Within PBE, Cu2GaInO4 (space group P-3m1) (under biaxial strain of +1% in the (10-10) plane) (remark: doubtful: the gap is so narrow that the bands may be inverted) is found to have a hole effective mass (harmonic mean over directions) of 3.640 m₀.
Within PBEsol, MoW (space group Cmmm) (under biaxial strain of -4.5% in the (001) plane) (remark: without LO-TO splitting) is found to have an ω_max(Γ) of 248 cm-1.
HgSeTeZn (space group Pmm2) was studied in PBE+D3(BJ) (remark: without LO-TO splitting), where its ω_max(Γ) equals 168 cm-1.
hexagonal close-packed La (under biaxial strain of +1.6% in the (0001) plane) was studied in r²SCAN, where its density of states within about 0.2 eV of the Fermi energy equals 1.936 states/eV per atom, its mean carrier speed at the Fermi energy equals 3.507 10⁵ m/s and its direction-averaged in-plane stress σ_ip (positive for tension) equals 0.818 GPa.
Ge2Si2Sn (space group Cm) (under biaxial strain of +1.5% in the (001) plane) was studied in PBEsol, where its volume equals 24 Å3/atom.
Within PBE, HfO3Zn (space group R3c) is found to have a hole effective mass (harmonic mean over directions) of 2.675 m₀, a shear modulus (VRH average) of 81.69 GPa, an isotropic Young's modulus in the Voigt–Reuss–Hill (VRH) scheme of 210.8 GPa, a second-order elastic constant C11 of 297.7 GPa and a second-order elastic constant C12 of 128.9 GPa.
Within PET-OMAD-S (machine-learned potential), K2PbAs2 (space group Ibam) (on the lattice of K2GeAs2) is found to have a softest optical mode frequency at q = 0 (negative if unstable) of 48.80 cm-1.
Within PBEsol, FeNi6Pt (space group P4/mmm) (remark: doubtful) is found to have a total magnetic moment per atom of 0.9 μB per atom.
Pt2InSb (space group P21/m) was studied in PET-OMat-S (machine-learned potential), where its softest optical mode frequency at q = 0 (negative if unstable) equals 40.83 cm-1.
Within r2SCAN+D3(BJ), a 2D slab of CaCl2 (ΔL/L_0 = +3% along the in-plane direction orthogonal to a shortest lattice vector, other dimensions clamped) is found to have an ionization potential (IP) of 8.5 eV.
BCT-OZn was studied in rigid-ion Morse (force field) (remark: without LO-TO splitting), where its ω_max(Γ) equals 723 cm-1. When OZn (P63mc) is measured, the highest zone-centre phonon is 552 cm⁻¹ (the silent B1 mode, at 10 K, by inelastic neutron scattering, on a single crystal).
Ge3Si4Sn3 (space group Imm2) (under biaxial strain of -0.75% in the (001) plane) was studied in PBE, where its volume equals 25 Å3/atom.